Computed values

* 2H-WSe2 (P63/mmc), at 3 GPa: PBE+D3(BJ) volume 19 Å³ per atom [experiment: WSe2 (P63/mmc) at ambient pressure: volume 20.15 Å³/atom (diffraction)]
* rhombohedral ordered GeSe0.5Te0.5 (#166): GGA-PBE volume 25 Å³ per atom
* trigonal ordered Hg0.5Zn0.5Se (#156): GGA-PBE volume 27 Å³ per atom
* cubic perovskite SrNbO3, ε_biax = -1.5% in the (001) plane: GGA-PBE volume 13 Å³ per atom [experiment: unstrained SrNbO3 (Pnma): volume 13.07 Å³/atom (diffraction)]
* monoclinic GeSi2O6 (#5), [100] axis strained uniaxially by +1.6%: GGA-PBEsol volume 13 Å³ per atom
* rhombohedral ordered Cd0.5Zn0.5S (#160): LDA volume 21 Å³ per atom
* Sc4GaN5 (R-3m): PET-MAD-S 1.6 (machine-learned potential) volume 11 Å³ per atom
* fcc lanthanum metal: GGA-PBE volume 39 Å³ per atom [experiment: volume 37.30 Å³/atom (diffraction)]
* monoclinic barium lead titanium oxide BaPbTi2O6 (#6), ε_biax = -1% in the (001) plane: GGA-PBEsol volume 12 Å³ per atom
* cubic cesium hexabromostannate(IV) (#225): r²SCAN volume 37 Å³ per atom
* trigonal elemental selenium (#152): PBE+D3(BJ)+SOC volume 25 Å³ per atom [experiment: volume 27.26 Å³/atom (diffraction)]
* orthorhombic potassium nickel arsenide K2NiAs2 (#63), ε_biax = +1.2% in the (100) plane: PET-OMat-S+D3(BJ) (machine-learned potential) volume 25 Å³ per atom [experiment: unstrained K2NiAs2 (Cmcm): volume 26.32 Å³/atom (diffraction)]
* rhombohedral cadmium indium aluminum oxide Cd3InAlO6 (#160): GGA-PBEsol volume 14 Å³ per atom
* hexagonal titanium orthosilicate (#186): MACE-MPA-0+D3(BJ) (machine-learned potential) volume 21 Å³ per atom
* Fe12Pt3Pd (I4/mmm): MACE-MPA-0 (machine-learned potential) volume 13 Å³ per atom
* rhombohedral zinc gallium oxide Zn3Ga2O6 (#160): GGA-PBE volume 12 Å³ per atom
* orthorhombic hafnium niobium oxide HfNb3O8 (#47), ε_biax = +1.6% in the (001) plane: MACE-MPA-0 (machine-learned potential) volume 13 Å³ per atom
* rhombohedral ordered AlP0.5As0.5 (#160): GGA-PBE volume 22 Å³ per atom
* PdAg3 (P-6m2): r2SCAN+rVV10 volume 16 Å³ per atom
* LuInO3 (P63/mmc): PBE+D3 volume 14 Å³ per atom
* monoclinic indium copper oxide InCu7O4 (#12): SevenNet-l3i5 (machine-learned potential) (remark: doubtful: it relaxed to a cell whose proportions differ from the given one's by over 8%) volume 14 Å³ per atom
* monoclinic ordered W0.75Mo0.25 (#10): PET-OMAD-S (machine-learned potential) volume 16 Å³ per atom
* SnSiO4 (C2221), +1.6% uniaxial strain along [100]: GGA-PBE volume 18 Å³ per atom
* Fe2Co3PtNi6 (Pm): SevenNet-0 (machine-learned potential) volume 11 Å³ per atom